Calculated properties

## rhombohedral potassium niobium oxide in R3m, ε_biax = +2% in the (11-20) plane
r²SCAN+D3(BJ) results
cell volume per atom: 13.2 Å3/atom
measured: unstrained KNbO3 (P4mm): volume = 12.98 Å³/atom (diffraction)

## NiCuHf2 in Amm2
r²SCAN+rVV10 results
cell volume per atom: 16.3 Å3/atom

## In4NAs3 in Cm
SG4 results
cell volume per atom: 24.4 Å3/atom

## InNaGeO4 in I-4
r²SCAN results
cell volume per atom: 16.1 Å3/atom

## In6AsPS4 in C2/m
HSE results
cell volume per atom: 22.5 Å3/atom

## Ti2Cd in Fmmm
optPBE-vdW results
cell volume per atom: 18.6 Å3/atom
measured: Ti2Cd (I4/mmm): volume = 18.36 Å³/atom (diffraction)

## HfLa2MgO6 in R-3
HSEsol results
cell volume per atom: 12.7 Å3/atom

## tungsten triselenide (WSe3) in Im-3, ε_biax = -1% in the (001) plane
MACE-MPA-0 (machine-learned potential) results
cell volume per atom: 22.8 Å3/atom

## WSrS4 in I41/a
LDA results
cell volume per atom: 24.4 Å3/atom

## AgLa2F8 in C2/m
optB88-vdW results
cell volume per atom: 16.2 Å3/atom

## Al3InAs2Sb2 in R3m, ε_biax = -1.5% in the (0001) plane
GGA-PBEsol results
cell volume per atom: 26.7 Å3/atom

## fluorite-type PtGa2 in Fm-3m
r²SCAN results
cell volume per atom: 17.4 Å3/atom
measured: volume = 17.21 Å³/atom (diffraction)

## MgHg2S3 in Cc
GGA-PBEsol results
cell volume per atom: 24.3 Å3/atom

## B3AlN2As2 in Cm
PET-OMat-S (machine-learned potential) results
cell volume per atom: 11.2 Å3/atom

## Ni2Ta5 in I4/mmm
r²SCAN+rVV10 results
cell volume per atom: 15.7 Å3/atom

## GaIn5Co4Mn2 in I4/mmm
SevenNet-l3i5 (machine-learned potential) results
cell volume per atom: 15.6 Å3/atom

## Sr3In2O6 in I4/mmm
HSE results
cell volume per atom: 15.8 Å3/atom

## ordered Ge0.75Sn0.25O2 in Pmmm
WC results
cell volume per atom: 10.5 Å3/atom

## MgCd2Se2Te in Imm2
HSE results
cell volume per atom: 30.2 Å3/atom

## ScAlPAs in R3m
MS1 results
cell volume per atom: 24.9 Å3/atom

## HgCd2SSe2 in P1
MACE-MPA-0 (machine-learned potential) results
cell volume per atom: 29.1 Å3/atom

## ZrLiNO in P-6m2
r²SCAN results
cell volume per atom: 12.2 Å3/atom

## FeCr3V4 in C2
HSE results
cell volume per atom: 11.8 Å3/atom

## CuTiHf in P4/nmm
MACE-MPA-0 (machine-learned potential) results
cell volume per atom: 17.2 Å3/atom

## MgCaBa in Imma
LAK results
cell volume per atom: 43.6 Å3/atom

## ZnCuLaMg in F-43m
SCAN results
cell volume per atom: 20.8 Å3/atom

## TaW3 in Immm
SevenNet-0 (machine-learned potential) results
cell volume per atom: 16.6 Å3/atom

## PtPdMg2Sr2Si4 in C222, ε_biax = +2.25% in the (100) plane
PET-OMat-S (machine-learned potential) results
cell volume per atom: 20.4 Å3/atom

## MgPdNiIn in F-43m
LAK results
cell volume per atom: 16.4 Å3/atom

## ScS2 in C2/m
BEEF-vdW results
cell volume per atom: 20.0 Å3/atom

## S in Cmme, at 2 GPa
PET-OMat-S+D3(BJ) (machine-learned potential) results
remark: doubtful: it relaxed to a cell whose proportions differ from the given one's by over 8%
cell volume per atom: 20.6 Å3/atom
measured: S (Fddd) at ambient pressure: volume = 25.78 Å³/atom (diffraction)

## Al2Ni in Immm
MS-PBEl results
cell volume per atom: 14.3 Å3/atom